{"formula": "CdInGaO4", "sg": "Cm", "case": "H substituting for O (next to 2 Cd, 1 Ga and 1 In), 1 in 16", "xc": "DFT-PBEsol", "substitution energy [eV]": 3.09}
{"formula": "full-Heusler Co2CrGa", "case": "Ge replacing Ga, 1/8 substitution", "xc": "DFT-r2SCAN", "remark": "doubtful: the average over energy may be far from the value at the Fermi level itself, and can even change the other way", "density of states within about 0.4 eV of the Fermi level [states/eV per atom]": 0.736}
{"formula": "CaLa2Te3", "sg": "P-3m1", "case": "(10-10) facet, film thickness 11.7 Å", "xc": "v2-sregTM", "density of states within about 0.2 eV of the Fermi level [states/eV per atom]": 0.859}
{"formula": "OS2Yb2", "sg": "P2_1/c", "case": "(010) facet, film thickness 13.4 Å", "xc": "DFT-PBEsol", "remark": "4f levels left out", "electron affinity [eV]": 3.40}
{"formula": "HfNb2MoC4", "sg": "C2/m", "xc": "optPBE-vdW", "density of states within about 0.2 eV of the Fermi level [states/eV per atom]": 0.430}
{"formula": "AsB3PSb", "sg": "Cm", "case": "neutral Sb monovacancy, 36-site supercell", "xc": "DFT-PBEsol", "remark": "doubtful: the moment doesn't fit the electron count, so bands are partly filled on this k-mesh", "net spin moment of the cell [μB]": 0.824, "largest spin moment on one atom [μB]": 0.222}
{"formula": "Ga2Al2P3As", "sg": "P3m1", "case": "neutral P-on-Al antisite (next to 4 P), 32-atom cell", "xc": "r2SCAN+D3(BJ)", "theoretical gap between filled and empty levels [eV]": 0.000}
{"formula": "Al4FeMn", "sg": "P4/mmm", "xc": "SevenNet-l3i5 (machine-learned potential)", "bulk modulus [GPa]": 144}
{"formula": "NbMn2", "sg": "P63/mmc", "xc": "DFT-PBEsol", "density of states within about 0.4 eV of the Fermi level [states/eV per atom]": 1.448}
{"formula": "MgNi2Si2Y", "sg": "P-3m1", "case": "(10-10) facet, film thickness 13.9 Å", "xc": "DFT-r2SCAN", "work function [eV]": 4.70}
{"formula": "AuI4K", "sg": "P2_1/c", "xc": "DFT-r2SCAN", "volume [Å³/atom]": 40.9, "experimental value": "volume = 38.89 Å³/atom (diffraction)"}
{"formula": "Cu2GeS2Te2Zn", "sg": "Fmm2", "case": "neutral Ge monovacancy, 32-atom simulation cell, with respect to the elemental phases", "xc": "PET-OMAD-S (machine-learned potential)", "formation energy [eV]": 1.35}
{"formula": "SnZr2", "sg": "P4/nmm", "xc": "DFT-HSE06", "density of states within about 0.2 eV of the Fermi level [states/eV per atom]": 0.620}
{"formula": "Cu2Zn10Zr", "sg": "P-1", "xc": "DFT-r2SCAN", "density of states within about 0.4 eV of the Fermi level [states/eV per atom]": 0.267}
{"formula": "Fe2NS3", "sg": "Pm", "xc": "DFT (LDA)", "theoretical band gap [eV]": 0.00}
{"formula": "Ag2LaY", "sg": "Fm-3m", "xc": "SOGGA", "remark": "doubtful: it includes the strain energy of another functional's geometry", "formation energy [eV/atom]": -0.22}